With r2SCAN, we obtain for zinc-blende ZnTe (remark: without LO-TO splitting) a highest Γ-point phonon frequency of 176 cm^-1. As measured, it has a highest zone-centre phonon of 177 cm⁻¹ (zinc blende, single crystal, 300 K, off-resonance Raman).
Calculations on KNb3O8 (potassium triniobate) (Pmmn, #59) with HSE06 (remark: without LO-TO splitting) yield a highest Γ-point phonon frequency of 1018 cm^-1.
With r²SCAN0, we obtain for Dy2Ti2O7 (dysprosium titanate) (Fd-3m, #227) (remark: without LO-TO splitting) a highest Γ-point phonon frequency of 822 cm^-1.
Calculations on ordered CdSe0.25S0.75 (Pmn21, #31) with HSEsol (remark: without LO-TO splitting) yield a highest Γ-point phonon frequency of 300 cm^-1.
With r²SCANh, we obtain for Zr3GeO8 (I-42m, #121) (remark: without LO-TO splitting) a highest Γ-point phonon frequency of 780 cm^-1.
With r2SCAN, we obtain for Mg3TeO6 (magnesium orthotellurate) (R-3, #148) (remark: without LO-TO splitting) a highest Γ-point phonon frequency of 778 cm^-1.
With r²SCANh, we obtain for CaGe4O9 (C2, #5) (remark: without LO-TO splitting) a highest Γ-point phonon frequency of 925 cm^-1.
Calculations on scheelite-type zirconium silicate with r2SCAN (remark: without LO-TO splitting) yield a highest Γ-point phonon frequency of 890 cm^-1. In the lab, ZrSiO4 (I41/a) shows a highest zone-centre phonon of 887 cm⁻¹ (298 K, Raman).
Calculations on BaV2O6 (barium metavanadate) (C222, #21) with LDA (remark: without LO-TO splitting) yield a highest Γ-point phonon frequency of 1000 cm^-1.
Calculations on Nd2BaO4 (Pnma, #62) with r2SCAN (remark: without LO-TO splitting) yield a highest Γ-point phonon frequency of 563 cm^-1.
With r²SCAN+rVV10, we obtain for K3SbS4 (potassium thioantimonate) (I-43m, #217) (remark: without LO-TO splitting) a highest Γ-point phonon frequency of 357 cm^-1. Measurements on K3SbS4 (Cmc21) find a highest zone-centre phonon of 390 cm⁻¹ (powder, Raman).
Calculations on Ni4BaO8 (R-3m, #166) with r²SCAN+U (remark: without LO-TO splitting) yield a highest Γ-point phonon frequency of 650 cm^-1.
Calculations on Au2SrO4 (I41/a, #88) with r²SCAN0 (remark: without LO-TO splitting) yield a highest Γ-point phonon frequency of 689 cm^-1.
With PBE0, we obtain for Ga4K2O7 (P-31m, #162) (remark: without LO-TO splitting) a highest Γ-point phonon frequency of 811 cm^-1.
Calculations on Y2Te4O11 (C2/c, #15) with PBE0 (remark: without LO-TO splitting) yield a highest Γ-point phonon frequency of 811 cm^-1.
With r²SCANh, we obtain for Ta7LuO19 (P-6c2, #188) (remark: without LO-TO splitting) a highest Γ-point phonon frequency of 1008 cm^-1.
With r²SCAN+U, we obtain for CaLaFeSbO6 (P1) (remark: without LO-TO splitting) a highest Γ-point phonon frequency of 679 cm^-1.
Calculations on CuZnW2O8 (P1) with r2SCAN (remark: without LO-TO splitting) yield a highest Γ-point phonon frequency of 897 cm^-1.
With r2SCAN, we obtain for ordered Mg0.75Zn0.25Te (I-42m, #121) (remark: without LO-TO splitting) a highest Γ-point phonon frequency of 274 cm^-1.
With HSE06, we obtain for wolframite-type scandium tantalate (remark: without LO-TO splitting) a highest Γ-point phonon frequency of 841 cm^-1.
Calculations on Ba3SiO5 (tribarium silicate) (I4/mcm, #140) with r²SCAN0 (remark: without LO-TO splitting) yield a highest Γ-point phonon frequency of 929 cm^-1.
Calculations on Sr2GeO4 (P21/c) with HSE06 (remark: without LO-TO splitting) yield a highest Γ-point phonon frequency of 809 cm^-1.
With r2SCAN, we obtain for double perovskite RuLa2LiO6 (remark: without LO-TO splitting) a highest Γ-point phonon frequency of 684 cm^-1.
Calculations on TiHf3Pb4O12 (Pm, #6) with r²SCANh (remark: without LO-TO splitting) yield a highest Γ-point phonon frequency of 801 cm^-1.
With PBE0, we obtain for BaZnO2 (P3121) (remark: without LO-TO splitting) a highest Γ-point phonon frequency of 631 cm^-1.
Calculations on CsK2Sc(PO4)2 (P-3m1) with r2SCAN (remark: without LO-TO splitting) yield a highest Γ-point phonon frequency of 1164 cm^-1.
With HSE06, we obtain for Pt3MgO6 (Cmmm, #65) (remark: without LO-TO splitting) a highest Γ-point phonon frequency of 776 cm^-1.
With r²SCAN+U, we obtain for MoLa3O6 (R-3, #148) (remark: without LO-TO splitting) a highest Γ-point phonon frequency of 565 cm^-1.
Calculations on V2Sb24O41 (P222, #16) with r2SCAN (remark: without LO-TO splitting) yield a highest Γ-point phonon frequency of 819 cm^-1.
Calculations on ordered Bi2Te1.5S1.5 (R3m, #160) with r²SCAN+rVV10 (remark: without LO-TO splitting) yield a highest Γ-point phonon frequency of 238 cm^-1.
Calculations on W5Li7O16 (P1, #1) with r²SCAN+U (remark: without LO-TO splitting) yield a highest Γ-point phonon frequency of 910 cm^-1.
With HSEsol, we obtain for ordered ZnSe0.25S0.75 (Pmn21, #31) (remark: without LO-TO splitting) a highest Γ-point phonon frequency of 338 cm^-1.